r2SCAN, with the LDA for the positron, unrelaxed predicts that hexagonal intermetallic LaAl2 (space group #191) (vacancy: Al) has a positron lifetime with Al missing of 260 ps.

r2SCAN gives AlB2-type ScB2 a density of 3.67 g/cm³, an energy above competing phases of -465 meV/atom, a cohesive energy of 6.36 eV/atom and a states at Fermi level of 0.28 per eV per atom. In experiments on it, the density is 3.665 g/cm³ (AlB2 type, calculated from lattice constants, X-ray).

r2SCAN predicts that orthorhombic intermetallic Fe2CoPb (space group #63) (remark: 63% if the elements aren't told apart) has a share of the equilibrium shape on its main form of face of 43 %.

r2SCAN+U gives monoclinic Ga2Mo3O12 (gallium molybdenum oxide) (space group #14) a bulk modulus of 27 GPa.

r2SCAN+rVV10 predicts that tetragonal LuScSb2 (lutetium scandium antimonide) (space group #123) has a volume of 26.6 Å³ per atom.

HSE06 gives Sb2Te2S (space group R-3m) a theoretical least direct gap of 0.50 eV.

r2SCAN gives monoclinic Sr2Ca3O9 (103) (space group #12) a surface energy of 0.38 J/m².

r2SCAN gives monoclinic La2CdPdO6 (lanthanum cadmium palladium oxide) (space group #14) a density of 7.26 g/cm³, an energy above competing phases of -38 meV/atom and a cohesive energy of 5.32 eV/atom.

r2SCAN gives the (010) surface plane of orthorhombic W3FeB3 (tungsten iron boride) (space group #63) a surface energy of 3.39 J/m².

r2SCAN gives cubic HfZr3C3 (hafnium zirconium carbide) (space group #221) a bulk modulus of 203 GPa.

r2SCAN gives Ni12Ge4SiTe7 (space group R3m) a magnetic moment of 0.00 μB per atom.

r2SCAN+rVV10 gives monoclinic MnTiF8 (manganese titanium fluoride) (space group #12) a magnetic moment of 0.00 μB per atom.

PBEsol predicts that orthorhombic Pd17Se14 (palladium selenide) (space group #65) has a density of 8.45 g/cm³, an energy above competing phases of 59 meV/atom and a states at Fermi level of 0.44 per eV per atom.

r2SCAN+rVV10 gives the (11-1) surface plane of monoclinic Y4In2Se7 (yttrium indium selenide) (space group #12) a surface energy of 0.71 J/m².

r2SCAN+D4 predicts that orthorhombic B3ON2F (space group #62) has a formation energy of -1.95 eV per atom.

r2SCAN gives Ti3AlN2 MAX phase a formation energy of -1.51 eV per atom.

HSE06 predicts that tetragonal BaGa2Se4 (barium gallium selenide) (space group #97) has a theoretical band gap of 2.84 eV.

r2SCAN gives Zn2BeSe3 (space group Cc) a shear modulus of 37 GPa and a Young's modulus of 94 GPa.

r2SCAN+rVV10 gives monoclinic Ir2As2TeSe (201) (space group #4) a surface energy of 1.72 J/m².

r2SCAN+rVV10 gives monoclinic BiIn3S6 (bismuth indium sulfide) (space group #11) a density of 5.36 g/cm³, an energy above competing phases of 25 meV/atom and a cohesive energy of 3.55 eV/atom.

r2SCAN+rVV10 predicts that tetragonal NaLi4Cu5Te5 (sodium lithium copper telluride) (space group #82) has a volume of 19.1 Å³ per atom.

HSE06 gives hexagonal SiP2O7 (space group #176) a theoretical least direct gap of 8.29 eV.

the study of adsorption in HSE06 (starting from r2SCAN+rVV10's structures) predicts that the (011) surface plane of triclinic Ag5Hf2F13 (silver hafnium fluoride) (space group #2) has an adsorption energy of CO by HSE06 of -0.72 eV.

an estimate of Ce³⁺'s light (PBEsol ΔSCF and a learned potential's force constants) predicts that tetragonal SrMg2Al2N4 (strontium magnesium aluminum nitride) (space group #83) has an estimated Stokes shift of Ce³⁺ of 0.17 eV and an estimated width of each of Ce³⁺'s two emission bands at 300 K of 177 meV.